First-principles data

Formula	Symmetry	System	Functional	Calculated lowest direct band-gap energy E_dir [eV]	experiment
monoclinic zinc tungstate	-	-	HSE06@PBE	4.704	-
ordered ZnS₀.₅Se₀.₅	R3m	(112̄0) facet, 5.8 Å thick film	HSE06@PBE	3.265	-
sodium bismuth sulfide	-	(112̄0)-cut slab, approx. thickness: 8 Å, orientation: {110} (parent cubic basis), substitution: Y for outermost Bi	HSE06	3.568	-
vacancy-ordered double perovskite cesium hexachlorostannate(IV)	-	(111) facet, 17.9 Å thick film	HSE06@PBE	4.101	bulk Cs2SnCl6 (vacancy-ordered double perovskite, Fm-3m): band gap 3.9 eV
corundum-type indium sesquioxide	R3̄c	(0001) facet, 7.3 Å thick film	HSE06@PBE	2.992	bulk In2O3 (bixbyite, Ia-3): band gap 2.9 eV
α-TiNBr	Pmmn	sheet, 2 layers	LDA	0.456	-
4H-tin(IV) sulfide	-	nanosheet, 3L	PBE+D3	1.585	bulk SnS2 (CdI2 type, P-3m1): smallest direct gap 2.88 eV (single crystal, forbidden direct transitions, optical absorption)
cubic zinc(II) sulfide	-	(110) facet, 5.8 Å thick film	HSE06@PBE	3.528	bulk ZnS (β, zincblende, F-43m): band gap 3.84 eV
zinc silicon nitride	R3̄m	(112̄0) facet, 8.5 Å thick film	HSE06@PBE	2.498	-
ordered Sc₀.₆Ga₀.₄N	C2/m	(100) facet, 18.0 Å thick film	PW91	0.968	-
ε-indium monoselenide	P6̄m2	nanosheet, 3L	HSE06@PBE	1.433	InSe (P-6m2): optical gap 1.9 eV (film, 2 layers, 300 K, photoluminescence)
MgSn₃O₄	Pmm2	nanosheet, 1-layer slab	r2SCAN+rVV10	3.053	-
Mo2SSe3	P2/m	sheet, 1 layer	PBE+D3(BJ)	1.562	-
β-Si3N4	P63/m	(0001) surface, 7.3 Å film	HSE06	3.178	bulk Si3N4 (c (cubic), Fd-3m): band gap 4.8 eV
ordered Hf₀.₅Ti₀.₅O₂	Pmn2₁	(100) facet, 5.8 Å thick film	GGA-PBE	4.156	-
Hg₂PBr	R3m	(112̄0) facet, 6.5 Å thick film	GGA-PBE	1.838	-